Calculated properties

At the rev-vdW-DF2 level, tetragonal MgAl2Se4 (magnesium aluminum selenide) [P-42m] shows a V/N of 25.2 Å^3/atom.
According to SCAN, Na2HfF6 [P-31m] has a V/N of 13.7 Å^3/atom.
According to r2SCAN, rhombohedral Sc2Te3 (scandium telluride) [R-3c] has a V/N of 30.6 Å^3/atom. In the lab, Sc2Te3 (Fddd) shows a volume of 29.41 Å³/atom (298 K, diffraction).
According to MS-PBEl, rock-salt TaC [Fm-3m] has a V/N of 11.1 Å^3/atom. Experiment gives it a volume of 11.04 Å³/atom (diffraction).
At the SevenNet-l3i5 (machine-learned potential) level, orthorhombic AlSe (aluminum selenide) [Immm] shows a V/N of 20.3 Å^3/atom.
At the HSE06 level, BaSr2Au3O6 [C2/m] shows a V/N of 21.1 Å^3/atom.
According to HSE06+D3, 1T-HfSe2 [P-3m1] (-0.8% uniaxial strain along [1-100]) has a V/N of 25.4 Å^3/atom.
At the MACE-MPA-0 (machine-learned potential) level, MnNi7 [Fm-3m] shows a V/N of 11.2 Å^3/atom.
At the LDA level, 10H-ZnS shows a V/N of 18.7 Å^3/atom. Measurements on it find a volume of 19.76 Å³/atom (10-layer polytype, diffraction).
According to PBEsol, cubic La3YSe4 (lanthanum yttrium selenide) [Pm-3m] has a V/N of 26.3 Å^3/atom.
At the PBEsol level, tetragonal Fr2ZnF5 (francium zinc fluoride) [P4/mmm] shows a V/N of 22.2 Å^3/atom.
According to rigid-ion Morse (force field), MgAl2O4 spinel [Fd-3m] (-1.5% uniaxial strain along [111]) has a V/N of 9.3 Å^3/atom. When unstrained MgAl2O4 (Fd-3m) is measured, the volume is 9.42 Å³/atom (diffraction).
At the SevenNet-l3i5 (machine-learned potential) level, rhombohedral In3SnGe2Sb3 [R3] shows a V/N of 28.5 Å^3/atom.
According to GFN1-xTB (tight binding), trigonal SnGe3Si8 [P3m1] has a V/N of 23.3 Å^3/atom.
According to r2SCAN, trigonal In2AlSb3 (indium aluminum antimonide) [P3m1] has a V/N of 33.2 Å^3/atom.
According to PET-MAD-S 1.6 (machine-learned potential), SrAg2Se2 [P-3m1] has a V/N of 25.0 Å^3/atom.